1. MnFe5PtPd (#38): DFT (PBEsol) average volume per atom 12.6 Å3/atom
2. Cu4AgSn (#5): DFT (PBEsol) average volume per atom 13.9 Å3/atom
3. RbSbV2O6 (I-42m), at 6 GPa: SevenNet-0 (machine-learned potential) average volume per atom 11.5 Å3/atom
4. RhPtCu2Al2 (#42): HSEsol+SOC average volume per atom 13.9 Å3/atom
5. ordered Hg0.2Mg0.8Se0.4Te0.6 (#160), [11-20] axis strained uniaxially by +1.6%: DFT (PBEsol) average volume per atom 30.9 Å3/atom
6. Sr3CdO4 (#221): optB88-vdW average volume per atom 16.4 Å3/atom
7. Bi-IV, [010] axis strained uniaxially by -1%: HSE06 hybrid DFT average volume per atom 31.4 Å3/atom; vs expt.: unstrained Bi (R-3m): volume 34.99 Å³/atom (4 K, diffraction)
8. Rb2TiF5 (P4/mmm): SevenNet-l3i5 (machine-learned potential) average volume per atom 20.7 Å3/atom
9. HfTaW2Ge2 (P4mm): MS-B86bl average volume per atom 16.7 Å3/atom
10. B2SbAs (#8), [100] axis strained uniaxially by +1%: DFT (PBEsol) average volume per atom 15.8 Å3/atom
11. AgInTe2 (P3m1), -1.6% biaxial strain in the (0001) plane: MACE-MPA-0 (machine-learned potential) average volume per atom 34.5 Å3/atom; vs expt.: unstrained AgInTe2 (I-42d): volume 33.02 Å³/atom (diffraction)
12. PdNiSn2 (#99): DFT (PBEsol) average volume per atom 17.5 Å3/atom
13. LaAuSn (P63mc): SevenNet-l3i5 (machine-learned potential) average volume per atom 26.6 Å3/atom
14. InGaZnO4 (#160): HSE06 hybrid DFT average volume per atom 11.7 Å3/atom
15. LaPt2Sn2 (#129): r2SCAN meta-GGA average volume per atom 22.8 Å3/atom
16. Mo2IrNiSi2 (#216), P = 4 GPa: DFT (PBEsol) average volume per atom 14.9 Å3/atom
17. Pt7Pb (#225): PET-OMAD-S (machine-learned potential) average volume per atom 15.9 Å3/atom
18. Hf2FeSi (#63): r2SCAN meta-GGA average volume per atom 16.4 Å3/atom
19. CSe2 (#136), P = 1.5 GPa: r²SCAN+rVV10 average volume per atom 25.8 Å3/atom
20. Cd2GeSe4 (#121): DFT (PBEsol) average volume per atom 27.5 Å3/atom
21. Sc6Zn6SnPb2 (#12): MACE-MPA-0 (machine-learned potential) average volume per atom 20.1 Å3/atom
22. CuFeBr2I2 (P1), +2% biaxial strain in the (001) plane: r2SCAN meta-GGA average volume per atom 34.5 Å3/atom
23. Cd5Pb3S7Te (Cm): HSE06 hybrid DFT average volume per atom 28.9 Å3/atom
24. Fe2Te3 (R-3): MACE-MPA-0 (machine-learned potential) average volume per atom 21.8 Å3/atom
25. InAl2B5N8 (#156): r²SCAN+D3(BJ) average volume per atom 11.0 Å3/atom
26. C15Bi2O15W3 (#2), P = 0.5 GPa: rVV10 (remark: doubtful: the cell isn't fully relaxed) average volume per atom 16.4 Å3/atom; vs expt.: C15Bi2O15W3 (P-1) at ambient pressure: volume 17.61 Å³/atom (diffraction)
27. Cu2ZnGeTe4 (#82), P = 3 GPa: r2SCAN meta-GGA average volume per atom 25.9 Å3/atom
28. Cd2Sn2HgTe5 (#1): r2SCAN meta-GGA average volume per atom 29.6 Å3/atom
29. Y3Co (#63): DFT (PBEsol) average volume per atom 24.8 Å3/atom
30. ZrRuCoMg (F-43m): HISS (remark: doubtful: a missing or small moment may come from starting with too little spin, or none) average volume per atom 15.1 Å3/atom
31. L12 TiCo3 (Pm-3m), -1.5% uniaxial strain along [111]: r2SCAN meta-GGA (remark: doubtful) average volume per atom 11.4 Å3/atom; vs expt.: unstrained TiCo3 (Pm-3m): volume 11.80 Å³/atom (diffraction)
32. ordered BaZn0.5Hg0.5O2 (#10): DFT (PBEsol) average volume per atom 22.6 Å3/atom